DFT results

AgGaPtO4 (space group Imma), Mn substituting for Ag, 1 in 4; PBEsol (remark: doubtful: the moment doesn't fit the electron count, so bands are partly filled on this k-mesh); calculated widest gap near the Fermi level: 0.534 eV; calculated gap between filled and empty levels: 0.000 eV
Al5P2As2Sb (space group R3m); HSE06; calculated widest gap near the Fermi level: 0.933 eV; calculated gap between filled and empty levels: 0.933 eV
strontium hexaferrite (SrFe₁₂O₁₉), neutral O-site vacancy (site 5 of 5), 64-atom cell, from the pure elements; r2SCAN+rVV10 (remark: doubtful: it includes the strain energy of another functional's geometry); formation energy: 3.1 eV
SrAg2Al2 (space group Cmme), Cd substituting for Al (4-fold site), 1 in 12; PBEsol; substitution energy: 0.2 eV
Co₆NbTi (space group Fm3̄m); AM05; density of states within about 0.4 eV of the Fermi level: 1.308 states/eV per atom
MgCaGe (space group Pnma), (0 0 1)-oriented surface, 16.6 Å film; HSE06; ionization energy: 2.7 eV
Hf6Zn5CoN2 (space group Ima2), middle pair; PET-OMAD-S (machine-learned potential); interaction energy of the pair (negative for attraction): -0.060 eV
AlZn₄Cu₄ (space group I4/mmm), (1 0 0)-oriented surface, 7.8 Å film; r²SCAN; surface energy: 1.4 J/m2
alpha-nickel molybdate, Sb substitutional on Ni (site 2 of 2), 1 in 4; HSE06; calculated widest gap near the Fermi level: 1.558 eV; calculated gap between filled and empty levels: 0.000 eV; net spin moment of the cell: 5 μB; largest spin moment on one atom: 1.757 μB; vs measured: undoped NiMoO4 (monoclinic alpha-NiMoO4, C2/m): band gap 2.35 eV (powder, UV-Vis absorption)
Y₆SbP₂Se₃ (space group P1̄); HSE06; density of states within about 0.4 eV of the Fermi level: 0.270 states/eV per atom
NaCsPo (space group P4/nmm); PBEsol; static dielectric constant: 9
AgGa2AsSe2 (space group I-4m2), (100) surface, 10.0 Å film; r²SCAN; surface energy: 0.5 J/m2
Hg₆CdSeTe₆ (space group Imm2); PET-OMat-S+D3(BJ) (machine-learned potential); formation energy: -0.1 eV/atom
Np4AsP3 (space group Im-3m); PBEsol (remark: doubtful: the cell and its end members may not have kept one structure); energy of mixing from NpAs and NpP in the Pm-3m structure: 12.96 meV/atom
HfSn3Se8 (space group P-1), S substituting for Se (site 1 of 4), 1 in 16; LDA (remark: doubtful: it includes the strain energy of another functional's geometry); substitution energy: -0.5 eV
Ni₄PdSc₅ (space group P4/mmm), (1 1 0)-oriented surface, 6.7 Å film; AM05; work function: 3.0 eV